Simulation summary

We ran HSE06+D3 on C$_{2}$H$_{6}$Cd in P2$_{1}$/c, No. 14 (at a pressure of 2 GPa) and found that its lattice constant a is 6.850 Å, its lattice constant b is 7.405 Å, its lattice constant c is 7.265 Å, its density is 2.866 g/cm³, its mean distance to the nearest neighbour is 1.205 Å and its shortest distance from Cd to its first shell of neighbours is 2.126 Å. We ran DFT-r2SCAN on In$_{3}$Al$_{4}$AsBi$_{6}$ in R3m, No. 160 (+1.6% [0001] uniaxial strain) and found that its lattice constant a is 4.536 Å, its lattice constant c is 79.45 Å, its density is 6.267 g/cm³, its mean distance to the nearest neighbour is 2.770 Å, its shortest distance from Al to its first shell of neighbours is 2.771 Å and its longest distance from Al to its first shell of neighbours is 2.785 Å. We ran HSE06+D3 on C8H8N18O8 in P-1 (+2% biaxial strain in the (001) plane) and found that its lattice constant a is 7.756 Å, its lattice constant b is 8.123 Å, its lattice constant c is 7.786 Å, its density is 1.808 g/cm³, its mean distance to the nearest neighbour is 1.191 Å and its shortest distance from O to its first shell of neighbours is 1.218 Å. In the lab, C8H8N18O8 (P-1) shows a = 7.539, b = 7.872, c = 7.974 Å (single crystal, 85 K, single-crystal X-ray diffraction, on the paper's own axes). We ran rev-vdW-DF2 on Mo3VS8 in P-6m2 (-1.5% biaxial strain in the (0001) plane) and found that its lattice constant a is 3.119 Å, its lattice constant c is 24.55 Å, its density is 4.779 g/cm³, its mean distance to the nearest neighbour is 2.384 Å, its shortest distance from S to its first shell of neighbours is 2.339 Å and its longest distance from S to its first shell of neighbours is 2.399 Å. We ran DFT-HSE06 on MgGeZnSe$_{3}$ in P3m1, No. 156 (at a pressure of 1.5 GPa) and found that its lattice constant a is 3.857 Å, its lattice constant c is 9.399 Å, its density is 5.476 g/cm³, its mean distance to the nearest neighbour is 2.703 Å, its shortest distance from Mg to its first shell of neighbours is 2.718 Å and its longest distance from Mg to its first shell of neighbours is 2.722 Å. We ran rVV10 on C$_{20}$H$_{12}$N$_{4}$NiS$_{8}$ in P-1, No. 2 and found that its lattice constant a is 5.792 Å, its lattice constant b is 7.689 Å, its lattice constant c is 13.22 Å, its density is 1.849 g/cm³, its mean distance to the nearest neighbour is 1.310 Å and its shortest distance from C to its first shell of neighbours is 1.093 Å. When AuAgIn$_{2}$ in P3m1, No. 156 (at a pressure of 1 GPa) is calculated with DFT-r2SCAN (remark: doubtful: the cell's symmetry or starting geometry may have kept it from a lower structure), the lattice constant a is 3.176 Å, the lattice constant c is 9.585 Å, the density is 10.60 g/cm³, the mean distance to the nearest neighbour is 2.895 Å, the shortest distance from In to its first shell of neighbours is 2.911 Å and the longest distance from In to its first shell of neighbours is 3.346 Å. We ran rVV10 on C$_{19}$H$_{15}$NO$_{6}$S$_{4}$ in P-1, No. 2 (at a pressure of 0.5 GPa) (remark: doubtful) and found that its lattice constant a is 8.407 Å. In the lab, C19H15NO6S4 (P-1) shows a = 8.796, b = 9.291, c = 13.986 Å (single crystal, 300 K, single-crystal X-ray diffraction, on the paper's own axes). We ran DFT-r2SCAN on ordered In$_{0.4}$Ga$_{0.6}$As$_{0.4}$Sb$_{0.6}$ in R3m, No. 160 (under biaxial strain of -0.8% in the (0001) plane) and found that its lattice constant a is 4.297 Å, its lattice constant c is 53.42 Å, its density is 5.565 g/cm³, its mean distance to the nearest neighbour is 2.602 Å, its shortest distance from In to its first shell of neighbours is 2.639 Å and its longest distance from In to its first shell of neighbours is 2.816 Å. When Co5Pd4Ni in P3m1 is calculated with DFT-PBEsol, the lattice constant a is 2.614 Å, the lattice constant c is 20.78 Å, the density is 10.52 g/cm³, the mean distance to the nearest neighbour is 2.504 Å, the shortest distance from Ni to its first shell of neighbours is 2.428 Å and the longest distance from Ni to its first shell of neighbours is 2.614 Å. When ordered Sn$_{0.2}$Ge$_{0.8}$S$_{0.4}$Te$_{0.6}$ in Cm, No. 8 is calculated with DFT-PBEsol, the lattice constant a is 7.226 Å, the lattice constant b is 4.068 Å, the lattice constant c is 16.60 Å, the density is 5.883 g/cm³, the mean distance to the nearest neighbour is 2.686 Å and the β of the conventional cell is 97.92 °. We ran HSE06+D3 on C14H14Cl2N2O4Pt in C2/c (at 3 GPa) and found that its lattice constant a is 13.07 Å, its lattice constant b is 7.936 Å, its lattice constant c is 13.53 Å, its density is 2.574 g/cm³, its mean distance to the nearest neighbour is 1.229 Å and its shortest distance from N to its first shell of neighbours is 1.337 Å. Experimentally, C14H14Cl2N2O4Pt (C2/c) has a = 13.056, b = 8.203, c = 15.312 Å (single crystal, 150 K, single-crystal X-ray diffraction, on the paper's own axes). When Sc$_{2}$GeO$_{2}$ in I4/mmm, No. 139 is calculated with DFT-r2SCAN, the lattice constant a is 3.543 Å, the lattice constant c is 12.68 Å, the density is 4.060 g/cm³ and the mean distance to the nearest neighbour is 2.302 Å. We ran HSE06+D3 on MgAl$_{2}$SnO$_{6}$ in P-3m1, No. 164 and found that its lattice constant a is 3.070 Å, its lattice constant c is 13.75 Å, its density is 4.334 g/cm³, its mean distance to the nearest neighbour is 1.870 Å, its shortest distance from Mg to its first shell of neighbours is 2.086 Å and its longest distance from Mg to its first shell of neighbours is 2.086 Å. We ran DFT-r2SCAN on Y$_{6}$As$_{2}$SbBi$_{3}$ in C2/m, No. 12 (-3% [100] uniaxial strain) and found that its lattice constant a is 18.36 Å, its lattice constant b is 4.348 Å, its lattice constant c is 8.705 Å, its density is 6.999 g/cm³, its mean distance to the nearest neighbour is 2.951 Å and its shortest distance from As to its first shell of neighbours is 2.876 Å. We ran DFT-HSE06 on Na$_{3}$Ba$_{3}$Sb$_{2}$Bi in P-62m, No. 189 (at a pressure of 3 GPa) and found that its lattice constant a is 8.266 Å, its lattice constant c is 4.976 Å, its density is 5.265 g/cm³, its mean distance to the nearest neighbour is 3.298 Å and its mean distance from the Sb site to its 9 nearest neighbours is 3.402 Å. We ran DFT-r2SCAN on Nb$_{3}$SnC in Cmcm, No. 63 (under biaxial strain of +1% in the (100) plane) and found that its lattice constant a is 3.266 Å, its lattice constant b is 11.55 Å, its lattice constant c is 8.709 Å, its density is 8.274 g/cm³, its mean distance to the nearest neighbour is 2.335 Å and its shortest distance from Nb to its first shell of neighbours is 2.188 Å. When ordered Cd$_{0.75}$Mg$_{0.25}$S$_{0.5}$Te$_{0.5}$ in Pmm2, No. 25 (under biaxial strain of -1.6% in the (100) plane) is calculated with DFT-r2SCAN, the lattice constant a is 4.331 Å, the lattice constant b is 4.487 Å, the lattice constant c is 11.90 Å, the density is 4.888 g/cm³, the mean distance to the nearest neighbour is 2.621 Å and the shortest distance from Mg to its first shell of neighbours is 2.473 Å. We ran DFT-r2SCAN on Zr$_{2}$AgNi$_{3}$In$_{2}$ in P-4m2, No. 115 (-1.5% [001] uniaxial strain) and found that its lattice constant a is 4.516 Å, its lattice constant c is 6.412 Å, its density is 8.837 g/cm³, its mean distance to the nearest neighbour is 2.734 Å, its shortest distance from Ni to its first shell of neighbours is 2.698 Å and its longest distance from Ni to its first shell of neighbours is 3.206 Å. We ran DFT-HSE06 on CaMgPH in R-3m, No. 166 and found that its lattice constant a is 4.196 Å, its lattice constant c is 29.18 Å, its density is 2.158 g/cm³, its mean distance to the nearest neighbour is 2.264 Å, its shortest distance from P to its first shell of neighbours is 2.515 Å and its longest distance from P to its first shell of neighbours is 2.515 Å. We ran r2SCAN+D3(BJ) on Sb$_{3}$AsS$_{3}$ in R-3m, No. 166 (under biaxial strain of +1.5% in the (0001) plane) and found that its lattice constant a is 3.977 Å, its lattice constant c is 77.24 Å, its density is 5.051 g/cm³, its mean distance to the nearest neighbour is 2.714 Å, its shortest distance from Sb to its first shell of neighbours is 2.670 Å and its longest distance from Sb to its first shell of neighbours is 2.902 Å. When Hf$_{3}$Ta$_{2}$N$_{5}$ in C2/m, No. 12 is calculated with DFT-r2SCAN, the lattice constant a is 10.60 Å, the lattice constant b is 3.155 Å, the lattice constant c is 7.665 Å, the density is 14.37 g/cm³, the mean distance to the nearest neighbour is 2.207 Å and the β of the conventional cell is 119.2 °. We ran DFT-PBEsol on Cr$_{3}$Se$_{4}$ in P-1, No. 2 (under biaxial strain of -1.5% in the (001) plane) and found that its lattice constant a is 3.428 Å, its lattice constant b is 6.163 Å, its lattice constant c is 6.687 Å, its density is 6.414 g/cm³, its mean distance to the nearest neighbour is 2.456 Å and its shortest distance from Cr to its first shell of neighbours is 2.425 Å. In experiments on unstrained Cr3Se4 (monoclinic, NiAs-related, C2/m), the density is 5.818 g/cm³ (X-ray density, X-ray diffraction). When Pd$_{2}$Se$_{3}$ in Cmcm, No. 63 is calculated with r2SCAN+rVV10, the lattice constant a is 6.102 Å, the lattice constant b is 12.77 Å, the lattice constant c is 5.861 Å, the density is 6.543 g/cm³ and the mean distance to the nearest neighbour is 2.432 Å.